Simulation summary

1. Ti3Si3N8 in P-6: GLLB-SC calculated minimum direct band gap 3.686 eV
2. anatase-type SnO2 in I41/amd: HSEsol calculated minimum direct band gap 3.579 eV; vs experimental value: SnO2 (rutile, P42/mnm): band gap 3.8 eV (powder, UV-vis-NIR diffuse reflectance)
3. Ti3HfO8 in Immm: PBEsol calculated minimum direct band gap 1.960 eV
4. HfZrPb2O6 in Pmm2: PBEsol calculated minimum direct band gap 2.447 eV
5. HfTiSrBaO6 in I-4, -2% biaxial strain in the (110) plane: HSE06 calculated minimum direct band gap 4.164 eV
6. cubic perovskite HgCsF3, -1% biaxial strain in the (001) plane: PBE calculated minimum direct band gap 2.421 eV
7. rutile ZnF2 in P42/mnm, +1.5% uniaxial strain along [001]: HSE06@PBE calculated minimum direct band gap 5.955 eV; vs experimental value: unstrained ZnF2 (P42/mnm): band gap 7.0 eV
8. WZrRb2Cl6 in P-3m1: HSE06@PBE calculated minimum direct band gap 0.969 eV
9. SnSi2O6 in C222, at 7.5 GPa: PBE+D3(BJ) calculated minimum direct band gap 3.350 eV
10. AlInCu2O4 in C2/m: PBE0 calculated minimum direct band gap 3.202 eV
11. Mo3WS3Te5 in Cm: r2SCAN+rVV10 calculated minimum direct band gap 0.842 eV
12. ZrSSe, nanosheet: r2SCAN calculated minimum direct band gap 1.605 eV